Calculated properties

1. Cu8BaP4 (space group I4/m, #87): r²SCAN E_form -0.4 eV per atom
2. barium chloride iodide (space group P63/mmc, #194): HSE06+D3 E_form -2.5 eV per atom
3. beta-CrRbCl3: r²SCAN+U E_form -1.7 eV per atom
4. Be2Ir2U (space group I4/mmm, #139): r²SCAN E_form -0.6 eV per atom
5. Li2Co2(SO4)3 (space group C2): r²SCAN+U E_form -1.7 eV per atom
6. lautite (CuAsS): r²SCAN E_form -0.2 eV per atom; vs expt.: formation enthalpy = -64.11 kJ/mol (298 K, EMF with Cu+ solid electrolyte)
7. manganese monogermanide (space group P63/mmc, #194): r²SCAN E_form -0.1 eV per atom
8. Na2MgC4 (space group C2/m): r²SCAN E_form 0.2 eV per atom
9. AlCuSi2N4 (space group I-4, #82): HSEsol E_form -1.1 eV per atom
10. beryllium silicon nitride (space group R3m, #160): r²SCAN E_form -1.2 eV per atom
11. BaFeC2O6 (space group C2/m, #12): r²SCAN+U E_form -2.1 eV per atom
12. GdNiGe3 (space group Cmmm): r²SCAN E_form -0.6 eV per atom
13. Fe7P (space group Im-3m, #229): r²SCAN E_form -0.1 eV per atom
14. CrLiRb2I6 (space group P-3m1, #164): r²SCAN E_form -1.2 eV per atom
15. Co3GaSn2 (space group P6/mmm): r²SCAN E_form 0.0 eV per atom
16. CuDyRb2Se3 (space group R-3m, #166): GGA-PBEsol E_form -1.3 eV per atom
17. K2HfF6 (space group Cmcm): r²SCAN E_form -3.7 eV per atom
18. MnV2O6 (space group I4/mmm): r²SCAN+U E_form -2.3 eV per atom; vs expt.: MnV2O6 (C2/m): formation enthalpy = -477.9 kcal/mol (powder, 298.15 K, from the elements, solution calorimetry)
19. HfSc8P (space group P63/mmc, #194): r²SCAN E_form -0.3 eV per atom
20. CaPb2TeO6 (space group C2/c): r²SCAN E_form -1.7 eV per atom
21. mercuric molybdate (space group C2/c, #15): r²SCAN E_form -1.6 eV per atom
22. Rh3Co2V11 (space group P-4m2, #115): r²SCAN E_form -0.3 eV per atom
23. Rb2K2BeP2 (space group R-3m): HSEsol E_form -0.4 eV per atom
24. PdLi6Br6Cl2 (space group I4/mmm, #139): r²SCAN E_form -1.5 eV per atom